Calculated properties

compound; symmetry; method; result; observed
tetragonal CuPN₂; No. 122; HSE; "calculated least direct gap 3.72 eV; density 5.30 g/cm³; energy above competing phases -13 meV/atom"; -
tetragonal EuMnSbF; No. 129; HSE; calculated least direct gap 1.37 eV; -
Li2CN2; I4/mmm; HSE; calculated least direct gap 4.89 eV; -
monoclinic Cs₂AsTe₃; No. 14; HSE; calculated least direct gap 1.51 eV; -
orthorhombic LiSi₂N₃; No. 36; HSE; "calculated least direct gap 6.99 eV; density 3.01 g/cm³; energy above competing phases -106 meV/atom"; -
chalcopyrite AgAlSe2; I-42d; HSEsol; "calculated least direct gap 2.24 eV; calculated band gap with spin-orbit coupling 2.19 eV; density 5.07 g/cm³; energy above competing phases -64 meV/atom"; band gap 2.55 eV (chalcopyrite), density 5.07 g/cm³ (chalcopyrite, X-ray)
Ag3InGa2Se6; I-4; HSE; calculated least direct gap 1.26 eV; -
triclinic Cs₂Fe₂ZrMo₆O₂₄; No. 2; r2SCAN+U; calculated least direct gap 3.03 eV; -
monoclinic In₆Se₇; No. 11; HSEsol; "calculated least direct gap 0.28 eV; density 6.28 g/cm³; energy above competing phases 36 meV/atom"; smallest direct gap 0.81 eV (20 K, microthermoreflectance)
orthorhombic SrB₄O₇; No. 31; HSE; "calculated least direct gap 9.66 eV; calculated band gap with spin-orbit coupling 9.30 eV"; optical gap 10.33 eV (orthorhombic Pmn21, optical absorption edge)
monoclinic Ir₃Si₅; No. 14; HSE; "calculated least direct gap 1.52 eV; calculated band gap with spin-orbit coupling 1.43 eV"; band gap 1.2 eV (monoclinic, 300 K)
BaCaTi2O6; Amm2; HSE; "calculated least direct gap 4.52 eV; calculated band gap with spin-orbit coupling 3.73 eV; density 4.80 g/cm³; energy above competing phases 22 meV/atom"; -
monoclinic Cs₄Sb₂O₅; No. 8; HSE; calculated least direct gap 3.80 eV; -
rhombohedral InS; No. 160; HSE06+D3; "calculated least direct gap 1.67 eV; calculated band gap with spin-orbit coupling 1.67 eV; density 4.81 g/cm³; energy above competing phases 28 meV/atom"; "InS (Pnnm): band gap 1.9 eV (single crystal, 300 K, optical measurements), density 5.18 g/cm³; InS (orthorhombic, Pnnm): smallest direct gap 2.58 eV (single crystal, 10 K, optical absorption)"
triclinic Hf₃TiO₈; No. 2; HSE; "calculated least direct gap 4.66 eV; calculated band gap with spin-orbit coupling 4.59 eV"; -
orthorhombic Rb₃Y(BO₃)₂; No. 58; HSE; "calculated least direct gap 4.85 eV; calculated band gap with spin-orbit coupling 4.85 eV"; -
rhombohedral GeSiO₃; No. 148; HSE06+D3; "calculated least direct gap 4.77 eV; density 4.13 g/cm³; energy above competing phases 129 meV/atom"; -
calcite-type CdCO₃; -; HSE; calculated least direct gap 5.69 eV; -
Cs2HgTe; Fm-3m; HSE; "calculated least direct gap 2.69 eV; calculated band gap with spin-orbit coupling 2.21 eV"; -
tetragonal AlPO₄; No. 82; HSE; calculated least direct gap 7.79 eV; -
2H-LiTaS₂; -; HSE; calculated least direct gap 2.15 eV; -
orthorhombic Ag₂HgGeSeS₃; No. 31; HSE; calculated least direct gap 1.10 eV; -
monoclinic Cu₂MgIn₂S₅; No. 8; HSE; "calculated least direct gap 1.26 eV; calculated band gap with spin-orbit coupling 1.25 eV"; -
spinel Lu₂CdSe₄; -; HSE; calculated least direct gap 1.51 eV; -
monoclinic BiO₂; No. 15; HSE; "calculated least direct gap 2.35 eV; calculated band gap with spin-orbit coupling 2.22 eV; density 8.95 g/cm³"; optical gap 2.0 eV (monoclinic, powder, UV-Vis diffuse reflectance)
wolframite InTaO₄; -; HSE; calculated least direct gap 5.50 eV; -
monoclinic Ge₂Te₃; No. 15; HSE; "calculated least direct gap 1.76 eV; calculated band gap with spin-orbit coupling 1.42 eV; density 4.47 g/cm³; energy above competing phases 15 meV/atom"; -
monoclinic Bi₂Te₃; No. 12; HSE; calculated least direct gap 0.68 eV; Bi2Te3 (R-3m): smallest direct gap 0.18 eV
monoclinic SrAl₂O₄; -; HSE; "calculated least direct gap 6.04 eV; calculated band gap with spin-orbit coupling 5.95 eV"; band gap 6.5 eV
BaSiN2; Cmce; HSE; calculated least direct gap 4.28 eV; optical gap 4.1 eV (roughly, at an unstated temperature)
cubic NaBa₂ReO₆; No. 225; HSE; calculated least direct gap 3.35 eV; -
cubic Y₃Sb₅O₁₂; No. 217; HSE; "calculated least direct gap 4.31 eV; calculated band gap with spin-orbit coupling 4.28 eV; density 5.66 g/cm³; energy above competing phases -38 meV/atom"; -